Calculated properties

When AlBO3 (R-3c) is measured, the volume is 7.91 Å³/atom (diffraction). When AlBO3 (P21/c) is calculated with HSE06, the volume is 7.7 Å³ per atom. We ran r2SCAN+rVV10 on cubic BiAuCaBa (F-43m) (no spin) and found that its bulk modulus is 40 GPa. We ran r2SCAN+U on triclinic FeY2K2O5 (P1) and found that its largest atomic moment is 3.33 μB, its magnetisation is 0.00 T and its lead of parallel spins over the best other order is -56 meV per magnetic atom. When rhombohedral Fe3BiLi2O8 (R-3m) is calculated with r2SCAN+U, the largest atomic moment is 4.00 μB, the magnetisation is 0.00 T and the lead of parallel spins over the best other order is -5 meV per magnetic atom. Experiment gives Pb2AgBr5 (C2/c) a volume of 29.22 Å³/atom (diffraction). We ran PBE on monoclinic Pb2AgBr5 (C2/c) and found that its volume is 30.9 Å³ per atom. Experimentally, CuCr2Te4 (Fd-3m) has an ordered moment of 1.982 μB (spinel, for Cr, 298 K, B site) and a saturation moment per atom of 0.704 μB (spinel, 4 K). When CuCr2Te4 (Fd-3m) is calculated with PBE, the largest atomic moment is 2.88 μB, the magnetisation is 0.36 T, the size of the spin polarisation at Fermi level is 53 % and the lead of parallel spins over the best other order is 35 meV per magnetic atom. We ran r2SCAN+rVV10 on Ir2S2BrCl (Pmm2) and found that its net moment is 0.00 μB per atom. We ran HSE06 on orthorhombic Li3SbO4 (Cmmm) and found that its theoretical band gap is 4.27 eV. We ran r2SCAN on YbLuGa4Al2 (P4/mmm) and found that its bulk modulus is 78 GPa. We ran an optimally tuned hybrid (PBE-based, with a spin-orbit correction) on orthorhombic NbRbTeO6 (Imma) and found that its theoretical excess of the least direct gap over the band gap, by the optimally tuned hybrid is 0.30 eV. We ran PBE on tetragonal CrThSi (P4/nmm) and found that its net moment is 0.00 μB per atom. We ran r2SCAN on hexagonal ThRb2Si3O9 (P63/m) and found that its density is 4.25 g/cm³, its energy above competing phases is -31 meV/atom and its cohesive energy is 6.25 eV/atom. When monoclinic PdGd4O7 (C2/m) is calculated with r2SCAN, the energy of formation is -3.16 eV per atom. When monoclinic Be2NaF5 (Cm) is calculated with r2SCAN+rVV10, the theoretical least direct gap is 7.40 eV. When tetragonal CuEuP (I41md) is calculated with r2SCAN, the shear modulus is 55 GPa and the Young's modulus is 135 GPa. We ran HSE06+D3 on trigonal CdLiI3 (P3m1) and found that its theoretical band gap is 2.72 eV. Experiment gives AlMnGe (P4/nmm) a density of 5.65 g/cm³ (tetragonal). When Cu2Sb-type AlMnGe (P4/nmm) is calculated with r2SCAN, the density is 5.76 g/cm³, the energy above competing phases is 20 meV/atom, the cohesive energy is 3.76 eV/atom and the states at Fermi level is 0.31 per eV per atom. When YTa2 (Fd-3m) is calculated with PBE, the volume is 22.3 Å³ per atom. When L-Mg2NF is calculated with r2SCAN, the net moment is 0.00 μB per atom. When TaCaO2N (orthorhombic perovskite, Pnma) is measured, the band gap is 2.47 eV (powder, UV-vis diffuse reflectance). When triclinic TaCaO2N (P-1) is calculated with HSE06, the theoretical band gap is 4.62 eV. When monoclinic Cr2Rb9P4H5 (C2/m) (double counting: following, kelvin: 600) is calculated with PBEsol+DMFT at 600 K, paramagnetic, the paramagnet's gap by DMFT is 0.0 eV, the mass enhancement by DMFT is 1.7, the electronic heat capacity coefficient γ by DMFT, per formula unit is 47.8 mJ/(mol K²), the paramagnet's largest lasting local moment along one axis by DMFT is 0.8 μB and the largest instantaneous local moment along one axis by DMFT is 2.06 μB. When MnFe2TiO6 (R3) is calculated with r2SCAN+U, the theoretical band gap is 1.53 eV. When tetragonal Ni2LaSi2 (I4/mmm) is calculated with r2SCAN, the shear modulus is 64.1 GPa and the Young's modulus is 164 GPa. We ran r2SCAN on orthorhombic CuSi2N3 (Cmc21) and found that its density is 4.52 g/cm³, its energy above competing phases is 136 meV/atom and its cohesive energy is 5.46 eV/atom. We ran PBE on tetragonal CrMgN2 (I-42d) and found that its largest atomic moment is 1.52 μB, its magnetisation is 0.47 T, its size of the spin polarisation at Fermi level is 66 % and its lead of parallel spins over the best other order is 15 meV per magnetic atom. When CrNaSe2 (R-3m) is measured, the volume is 20.34 Å³/atom (4 K, diffraction). When rhombohedral CrNaSe2 (R-3m) is calculated with PBE, the volume is 21.1 Å³ per atom. In the lab, MnKF3 (Pnma) shows an ordered moment of 4.8 μB (for Mn, 10 K, neutron powder diffraction). When tetragonal perovskite MnKF3 (I4/mcm) is calculated with r2SCAN+U, the largest atomic moment is 4.24 μB, the magnetisation is 0.00 T and the lead of parallel spins over the best other order is -30 meV per magnetic atom. We ran r2SCAN+rVV10 on orthorhombic Lu2BaS4 (Cmcm) and found that its net moment is 0.00 μB per atom. When NaNi2Se4 (C2/m) is calculated with r2SCAN+rVV10, the volume is 21.0 Å³ per atom. We ran r2SCAN+U+rVV10 on BaFe2O4 (Ama2) and found that its net moment is 0.00 μB per atom. When orthorhombic FeCa3O5 (Immm) is calculated with r2SCAN+U, the energy of formation is -2.61 eV per atom. We ran PBE on tetragonal CeB4C2 (I4/mmm) and found that its shear modulus is 189.1 GPa and its Young's modulus is 446 GPa.